Computed values

When ScAl₂SiNO in R3̄m is calculated with PBEsol, the volume per atom is 13 Å³ per atom.

We ran PBEsol on Ca₃Sc₂ZrO₉ in P3̄m1 and found that its volume per atom is 14 Å³ per atom.

We ran PET-OMat-S (machine-learned potential) on Hf₃B₄ in Immm (at 10 GPa) and found that its volume per atom is 11 Å³ per atom.

Experiment gives SeO3 (P-421c) at ambient pressure a volume of 15.32 Å³/atom (diffraction). When selenium(VI) oxide (SeO₃) in Cmcm (at 2 GPa) is calculated with HSE06+D3, the volume per atom is 17 Å³ per atom.

We ran PBEsol on Ba₂LuWO₆ in P4/mmm (P4/mmm order with 33% unlike pairs) and found that its volume per atom is 14 Å³ per atom.

When Pt₅NiPdSi₂ in I4̄m2 is calculated with r²SCAN, the volume per atom is 16 Å³ per atom.

We ran GFN1-xTB (tight binding) on Ge₈SiC₇ in P3m1 (remark: doubtful: it relaxed to a cell whose proportions differ from the given one's by over 8%) and found that its volume per atom is 14 Å³ per atom.

When Al₂NbB₄ in Immm is calculated with LDA, the volume per atom is 9 Å³ per atom.

We ran HISS on Nb2Ga in I4/mmm and found that its volume per atom is 17 Å³ per atom.

When TaNbNi in Fmmm is calculated with r²SCAN, the volume per atom is 16 Å³ per atom.

We ran PBEsol on TlCrF6 in R-3 and found that its volume per atom is 13 Å³ per atom.

We ran r²SCAN+D3(BJ) on KAlBiH in P3m1 and found that its volume per atom is 26 Å³ per atom.